First-principles data

SnInSr2 (100) (P21/m, monoclinic), 12.5 Å thin film by rev-vdW-DF2 (remark: doubtful: it includes the strain energy of another functional's geometry) -> surface energy 0.8 J/m²
Au2ZrHfGe4 (P4mm, tetragonal), neutral Au-on-Hf antisite (Au_Hf), 32-atom supercell, referenced to the pure elements by DFT (PBEsol) -> formation energy 3.0 eV
Ag6SrF8 (R-3, rhombohedral) by DFT (PBEsol) -> lattice constant a 9.179 Å, lattice constant c 9.415 Å
GaTlO2 (010) (Ima2, orthorhombic), 8.0 Å thin film by DFT (r2SCAN) -> electron affinity 2.4 eV
BiPd12Y3 (P4/mmm, tetragonal) by DFT (r2SCAN) -> lattice constant a 4.092 Å, lattice constant c 16.40 Å
RuLaGe (100) (P4/nmm, tetragonal), 8.6 Å thin film by hybrid DFT (HSE06) -> computed band gap 0.0 eV
In6TeS2Se3 (Cm), sheet, 1 layer by r²SCAN+D3(BJ) -> hole mass (harmonic mean over directions) 0.316 m_e
Ag8Sb (100) (I4/mmm, tetragonal), 13.0 Å thin film by hybrid DFT (HSE06) -> work function 4.0 eV
Cu2Pt (001) (I41/amd, tetragonal), 11.1 Å thin film by HSE12s (remark: doubtful) -> work function 5.2 eV
Pt4Co3W2 (C2/m, monoclinic) by hybrid DFT (HSE06) (remark: doubtful: it includes the strain energy of another functional's geometry) -> formation energy -0.2 eV per atom
Ti2TaC2Si (P-3m1, trigonal), neutral C self-interstitial (C_i), 48-atom supercell, referenced to the pure elements by r²SCAN+SOC (remark: doubtful: it includes the strain energy of another functional's geometry) -> formation energy 0.5 eV
YSeF (Pnma, orthorhombic), neutral Y-site vacancy (V_Y), calculated in a cell of 24 atoms by hybrid DFT (HSE06) (remark: doubtful: the cell, or its vacuum, may be too small for this result) -> computed widest gap near the Fermi level 1.864 eV, computed gap between filled and empty levels 0.000 eV
SnCoLi2S4 (Pc, monoclinic), neutral S-site vacancy (V_S) (site 1 of 4), calculated in a cell of 32 atoms by r²SCAN0 -> computed widest gap near the Fermi level 3.565 eV, computed gap between filled and empty levels 3.565 eV, net spin moment of the cell 12 μB, largest spin moment on one atom 2.654 μB [expt.: undoped SnCoLi2S4 (monoclinic, Pc): band gap 2.42 eV]
Zr3TaS8 (R-3m), Bi substituting for Ta, 1 in 4 by rVV10 -> density of states within about 0.4 eV of the Fermi level 0.275 states/eV per atom
PbGeP2O8 (C2/c, monoclinic), neutral Ge-site vacancy (V_Ge), calculated in a cell of 48 atoms by DFT (PBEsol) -> net spin moment of the cell 1.999 μB, largest spin moment on one atom 0.309 μB
beta-TaNO (P21/c) by hybrid DFT (HSE06) -> lattice constant a 4.966 Å, lattice constant b 5.027 Å, lattice constant c 5.172 Å, density 11.01 g/cm³, mean distance to the nearest neighbour 2.022 Å, β of the conventional cell 99.71 ° [expt.: a = 4.968, b = 5.037, c = 5.185 Å (powder, on the paper's own axes)]